revPBE+D3(BJ) run on alpha-beryllia, +0.8% biaxial strain in the (10-10) plane finished: theoretical Eg (direct) = 7.525 eV [measured: unstrained BeO (P63mc): band gap = 10.4 eV]
DFT (PBE) run on ordered Ga0.5In1.5O3 (space group Cm, #8), +0.8% biaxial strain in the (001) plane finished: theoretical Eg (direct) = 1.073 eV
HSE06@PBE run on MgNa2O6Si2 (space group R-3, #148) finished: theoretical Eg (direct) = 5.398 eV
DFT (r2SCAN) run on HfNiSi (space group F-43m), -1.5% biaxial strain in the (001) plane finished: theoretical Eg (direct) = 1.340 eV
PBE0@PBE run on CaO6SrZr2 (space group Imm2, #44), at 5 GPa finished: theoretical Eg (direct) = 6.473 eV
WC run on ordered CdS0.5Se0.5, sheet finished: theoretical Eg (direct) = 1.753 eV
DFT (PBEsol) run on Al2LaO6Y (space group P-3m1, #164) finished: theoretical Eg (direct) = 3.689 eV
HSE06@PBE run on AlInO3 (space group Cm, #8), -0.8% biaxial strain in the (010) plane finished: theoretical Eg (direct) = 3.817 eV
HSE06@PBE run on CaGa2O6Pb (space group R-3, #148), at 3 GPa finished: theoretical Eg (direct) = 3.944 eV
DFT (r2SCAN) run on ordered Si0.5Ge0.25Sn0.25 (space group P-4m2, #115), -1% biaxial strain in the (110) plane finished: theoretical Eg (direct) = 0.407 eV
HSE03 run on B2NP (space group P-4m2, #115) finished: theoretical Eg (direct) = 1.044 eV
HSE06@PBE run on MgNbO6Ta (space group P42nm, #102), +2.25% biaxial strain in the (001) plane, other dimensions held finished: theoretical Eg (direct) = 4.290 eV
PBE0@PBE run on ordered Mg0.25Zn0.75O (space group I-42m, #121), -1.2% biaxial strain in the (001) plane finished: theoretical Eg (direct) = 3.836 eV [measured: Mg0.25Zn0.75O (alloy, wurtzite, P63mc): band gap = 3.8 eV (film, 300 K, optical absorption)]
HSE06@PBE run on ferroelectric LN finished: theoretical Eg (direct) = 5.496 eV [measured: smallest direct gap = 3.8 eV (single crystal, optical absorption)]
GW (G0W0@PBE) run on alpha-GeTe (space group R3m) finished: theoretical Eg (direct) = 0.466 eV
HSE06@PBE run on Li2NbBiO6 (space group R3) finished: theoretical Eg (direct) = 1.458 eV
RPBE run on thallium pyrovanadate (space group P-3m1, #164) finished: theoretical Eg (direct) = 2.595 eV
LDA (VWN) run on BiFS2Sr (space group P4/nmm, #129) finished: theoretical Eg (direct) = 0.773 eV [measured: optical gap = 1.07 eV (at an unstated temperature, by optical absorption, on a powder)]
GW (G0W0@PBE) run on BAlN2 (space group P3m1) finished: theoretical Eg (direct) = 6.497 eV
PBE+D3(BJ) run on gallium(II) telluride, sheet, +2% uniaxial strain in its plane, at right angles to a shortest lattice vector finished: theoretical Eg (direct) = 1.732 eV
PBE+D3(BJ) run on Cd2IP (space group R3m, #160), -1.5% biaxial strain in the (0001) plane (remark: doubtful: the gap is so narrow that the bands may be crossed or inverted) finished: theoretical Eg (direct) = 0.093 eV
hybrid DFT (HSE06) run on CuGaO4Si (space group Cc, #9), +1% biaxial strain in the (001) plane, other dimensions held finished: theoretical Eg (direct) = 2.308 eV
HSE03 run on FeS2 (space group Pnnm), on the lattice of FeSe2 finished: theoretical Eg (direct) = 2.417 eV
HSE06@PBE run on zinc germanium nitride (space group P21/c, #14) finished: theoretical Eg (direct) = 3.010 eV [measured: ZnGeN2 (Pna21): band gap = 3.3 eV (approximate value)]